When ordered LaI1.5Br1.5 (space group P-6) ((11-20) biaxial strain, ε_∥ = -3%, ε_⊥ = 0) is calculated with PBEsol, the hole mass (harmonic mean over directions) is 0.599 m_e, the energy relative to the unstrained cell is 15.51 meV/atom and the mean in-plane stress, positive in tension is -2.592 GPa.
We ran TPSS on AlFeSc2O6 (space group Fm-3m) and found that its net magnetic moment is 0.1 μB/atom.
When AlGaIn2P4 (space group Pmm2) is calculated with r2SCAN0, the computed smallest direct gap is 2.943 eV.
When B2 MgAg (space group Pm-3m) is calculated with PBEsol, the volume is 18 Å³/atom. In the lab, MgAg (Pm-3m) shows a volume of 16.85 Å³/atom (diffraction).
When SnZr3O8 (space group C2/m) is calculated with r2SCAN, the volume is 13 Å³/atom.
We ran r2SCAN on Cr2As (space group P4/nmm) (remark: doubtful) and found that its density of states within about 0.4 eV of the Fermi level is 0.800 states/eV per atom and its largest spin moment on one atom is 2.356 μB. Experimentally, it has an ordered moment of 1.34 μB (Cu2Sb type, for Cr, M(II) site).
When ordered BiI0.5Br0.5 (space group Cm) (+4.5% shear, axes [100] and [010]) is calculated with HSE06@PBE, the computed smallest direct gap is 0.819 eV. Experiment gives BiI0.5Br0.5 (alloy, C2/m) a band gap of 0.1 eV (77 K, laser ARPES on cleaved).
When ZnScInO4 (space group R3m) (uniaxial strain ∥ [11-20]: -1%) is calculated with LDA, the lattice constant a is 3.377 Å, the lattice constant c is 26.15 Å, the density is 5.622 g/cm³, the mean distance to the nearest neighbour is 2.006 Å, the shortest distance from Sc to its first shell of neighbours is 1.941 Å and the longest distance from Sc to its first shell of neighbours is 2.115 Å.
When Zr2GeSiO8 (space group C2/m) is calculated with LAK, the computed smallest direct gap is 1.980 eV.
We ran PET-OMat-S+D3(BJ) (machine-learned potential) on beta-Si3N4 ((10-10) biaxial strain, ε_∥ = +2%, ε_⊥ = 0) and found that its energy relative to the unstrained cell is 14.45 meV/atom and its mean in-plane stress, positive in tension is 10.63 GPa.
We ran PBE on TaAlO4 (space group Cmc21) (uniaxial strain ∥ [001]: +1.5%) (remark: doubtful) and found that its mean electron effective mass is 2.16 m_e.
We ran WC on a free-standing 2D crystal of HfSe3 and found that its electron affinity is 5.2 eV.
When CuPt-type In0.5Al0.5P (1 GPa) is calculated with GFN1-xTB (tight binding), the volume is 23 Å³/atom.
We ran PBE on Co2RuIr (space group P4/mmm) and found that its density of states within about 0.2 eV of the Fermi level is 1.275 states/eV per atom, its mean Fermi velocity is 3.938 10⁵ m/s, its spin polarisation near the Fermi level is -6.89 %, its largest spin moment on one atom is 0.869 μB, its Drude plasma energy (mean over directions) is 7.331 eV and its Drude plasma energy (in the basal plane) is 7.400 eV.
When GaAl2B3N6 (space group P-6m2) is calculated with rVV10, the mean electron effective mass is 0.81 m_e.
When NbBiBa2O6 (space group P4/mmm) (1.5 GPa) is calculated with WC, the volume is 16 Å³/atom.
When cubic TiS2 (space group Fd-3m) ((001) biaxial strain, ε = +0.75%) is calculated with GFN1-xTB (tight binding) (remark: without LO-TO splitting), the highest zone-center phonon frequency is 332 cm-1.
We ran PBEsol on a sheet of GeSe (+1.5% biaxial strain in its plane) and found that its mean distance to the nearest neighbour is 2.501 Å, its height between the outermost atoms is 2.618 Å, its shortest distance from Ge to its first shell of neighbours is 2.501 Å and its longest distance from Ge to its first shell of neighbours is 2.679 Å.
When Na4PNF2 (space group P3m1) is calculated with LAK, the density of states within about 0.2 eV of the Fermi level is 0.190 states/eV per atom.
We ran LDA on PbFCl (space group F-43m) and found that its lattice constant a is 6.404 Å, its density is 6.616 g/cm³ and its mean distance to the nearest neighbour is 2.773 Å. As measured, PbFCl (tetragonal, P4/nmm) has a density of 7.05 g/cm³ (298 K).
When CaSn (space group Cmcm) (-1% uniaxial strain along [001]) is calculated with WC, the density of states within about 0.2 eV of the Fermi level is 0.471 states/eV per atom, the energy relative to the unstrained cell is 0.534 meV/atom and the uniaxial stress, positive in tension is -0.716 GPa.
When 3C-SiC (space group F-43m) (-2% biaxial strain in the (001) plane) is calculated with PBEsol, the static dielectric constant is 10. As measured, unstrained SiC (3C, F-43m) has a static permittivity of 9.6.
We ran PBEsol on VIn2PO8 (space group Amm2) ((001) biaxial strain, ε = +3.6%) (remark: doubtful) and found that its hole mass (harmonic mean over directions) is 1.626 m_e.
We ran PBE+D3(BJ) on Sn2ZrHfS8 (space group P3m1) ((0001) biaxial strain, ε = -0.8%) and found that its mean electron effective mass is 0.60 m_e.
We ran PBE+D3 on AlGa2As2Sb (space group I-4m2) (remark: doubtful: the gap is so narrow that the bands may be crossed or inverted) and found that its computed smallest direct gap is 0.130 eV.
When VHfN2 (space group P-6m2) is calculated with SevenNet-0 (machine-learned potential), the volume is 10 Å³/atom.
When trigonal Se is calculated with PBE+D3(BJ) (remark: doubtful: it relaxed to a cell whose proportions differ from the given one's by over 8%), the volume is 24 Å³/atom. When it is measured, the volume is 26.10 Å³/atom (diffraction).
We ran GFN1-xTB (tight binding) on Ga5P2As2Sb (space group R3m) and found that its elastic constant C44 is 24.76 GPa.
We ran PBE on zinc-blende InP (space group F-43m) and found that its volume is 27 Å³/atom. In experiments on it, the volume is 25.03 Å³/atom (diffraction).
When PtK3O2 (space group P42/mnm) is calculated with MACE-MPA-0 (machine-learned potential), the formation energy is -1.1 eV/atom.
When fluorite MgF2 (space group Fm-3m) (-3% uniaxial strain along [110]) is calculated with PBEsol, the mean electron effective mass is 0.49 m_e.
When In2Al3As3Sb2 (space group Cm) is calculated with PET-OMAD-S (machine-learned potential), the formation energy is -0.2 eV/atom.